Q: What does r2SCAN+rVV10 give for NaTa2O5 in Cmmm?
A: The volume is 12 Å³/atom.

Task: estimate the r2SCAN, of the electrons alone, at long wavelengths result for KNO in P2_1/m.
Answer: refractive index 1.550 and birefringence 0.213

Task: estimate the DFT-r2SCAN result for P2S3 in C2.
Answer: electronic permittivity by r2SCAN 5.72

Task: estimate the r2SCAN+rVV10 result for HgBr (mercury monobromide) in I4/mmm.
Answer: volume 30 Å³/atom
As measured, it has a volume of 30.00 Å³/atom (diffraction).

Task: estimate the DFT-r2SCAN result for CuSiB6 in Cmce.
Answer: formation energy 0.0 eV/atom

Task: estimate the r2SCAN+D4 result for GaSe (gallium monoselenide) in C2/m.
Answer: exfoliation energy 14.3 meV/Å²

Q: What does PET-OMat, Reuss's bound at 300 K, on a structure that the potential relaxed and DFT didn't give for La3ScO in Pm-3m?
A: The Reuss bulk modulus at 300 K by a learned potential is 52 GPa.

Task: estimate the r2SCAN+rVV10 result for Cs2AgAlAs2 in Ibam.
Answer: formation energy -0.6 eV/atom

Q: What does r2SCAN, from the optical spectrum give for CaGaSi in P6_3/mmc?
A: The plasma energy of the free electrons is 4.47 eV.

Q: What does r2SCAN+rVV10 give for gamma-indium(II) selenide in R3m?
A: The hole mass in the heaviest direction is 1.65 mₑ, the holes' distance to the next band at their edge is 1.22 eV, the electrons' least distance to the next band, among the states near their edge is 1.64 eV, the holes' least distance to the next band, among the states near their edge is 1.12 eV and the mean mass of the heavier carrier is 0.30 mₑ.
In experiments on it, the hole mass is 0.17 m_e (γ, along c, photoluminescence).

Task: estimate the DFT-r2SCAN result for LiPS4 in C2/m.
Answer: volume 25 Å³/atom

Q: What does DFT-HSE06 give for KAg2Cl3 in Immm?
A: The computed least direct gap is 3.77 eV.

Task: estimate the DFT-PBEsol result for SrIrAs in P2_13.
Answer: resistivity at 300 K 45 μΩ cm

Q: What does r2SCAN+rVV10 give for Mn2SbI in R-3m?
A: The density-of-states mass of the electrons is 0.68 mₑ, the electron mass in the lightest direction is 0.29 mₑ, the electron mass in the heaviest direction is 0.34 mₑ, the electrons' distance to the next band at their edge is 0.85 eV, the density-of-states mass of the holes is 1.93 mₑ and the hole mass in the lightest direction is 0.57 mₑ.

Task: estimate the DFT-PBEsol result for Fe3Si in Fm-3m.
Answer: mean spin polarisation of a current that phonons alone scatter 11 %, largest spin polarisation along any direction of a current that phonons alone scatter 11 % and size of the mean spin polarisation of a current that phonons alone scatter 11 %

Q: What does linear response in r2SCAN give for ScTi2AlC in P4/mbm?
A: The electron-phonon coupling λ is 0.35.

Task: estimate the G0W0 from r2SCAN result for KNaH2 in R-3m (start: r²SCAN).
Answer: least direct gap by G0W0 from r2SCAN 6.49 eV and excess of the least direct gap over the band gap by G0W0 from r2SCAN 0.28 eV

Q: What does r2SCAN, static, by perturbation theory give for CsPbF3 (caesium lead fluoride) in R3c?
A: The powder's static d is 0.93 pm/V and the static d for like polarisations in the best direction is 1.69 pm/V.

Q: What does r2SCAN, from the optical spectrum give for NiPd2Te2 in Ibam?
A: The plasma energy of the free electrons is 3.64 eV.

Task: estimate the r2SCAN+U result for MnF4 (manganese(IV) fluoride) in P4_32_12.
Answer: magnetic moment 0.0 μB/atom

Q: What does r2SCAN+rVV10 give for TaNbS4 in P-3m1?
A: The width of the hyperbolic range of photon energy is 0.30 eV, the chroma C* is 21, the lightness L* is 68, the redness a* is 0.00, the yellowness b* is 21 and the least plasma energy over polarisations is 1.85 eV.

Q: What does r2SCAN+rVV10 give for Sr2CdN2 in I4/mmm?
A: The magnetic moment is 0.0 μB/atom.

Task: estimate the DFT-r2SCAN result for MgHfCdB3 in P-3m1.
Answer: volume 13 Å³/atom

Task: estimate the PBE against the same mixture result for CaY2C6 in C2/m (compare: mixture).
Answer: energy in PBE above the mixture of its competing phases 86 meV per atom

Task: estimate the DFT-r2SCAN result for V3B4 in P-4m2.
Answer: formation energy -0.9 eV/atom
When V3B4 (Immm) is measured, the formation enthalpy is -486.6 kJ/mol, or -0.72047 eV/atom (298 K).

Task: estimate the the Bethe-Salpeter equation (on r2SCAN's bands) result for Ba3TiS5 in I4/mcm.
Answer: binding energy of the lowest singlet exciton by the Bethe-Salpeter equation 0.243 eV and separation of the lowest singlet from the first that isn't dark 175 meV

Task: estimate the HSE06+D3 result for Sn2SeBr2 in R-3m.
Answer: computed band gap 1.1 eV

Task: estimate the PBEsol with the coupling to phonons result for LiScIrGe in F-43m.
Answer: Sommerfeld coefficient γ 10.17 mJ/(mol K²)

Task: estimate the DFT-PBEsol result for NdRu2Rh2B4 in P-4.
Answer: lowest plasma frequency of any direction 1.26 eV, highest plasma frequency of any direction 3.49 eV, root-mean-square Fermi velocity 1.99 10⁵ m/s, resistivity times mean free path 22.4 10⁻¹⁶ Ω m², resistivity times mean free path, along the best axis 10.5 10⁻¹⁶ Ω m² and resistivity times mean free path, along the worst axis 51.0 10⁻¹⁶ Ω m²

Task: estimate the DFT-r2SCAN result for HgSi2O4 in Imma.
Answer: density 4.68 g/cm³, energy above competing phases 47 meV/atom and cohesive energy 5.57 eV/atom

Q: What does r2SCAN+rVV10 give for LiSrP in P4/nmm (gap: G0W0, wavelength: 589, thickness: 100)?
A: The computed Kane energy of the transition across the least direct gap is 3.50 eV.

Task: estimate the HSE06+D3 result for RbBaAs in P6_3/mmc.
Answer: computed band gap 1.1 eV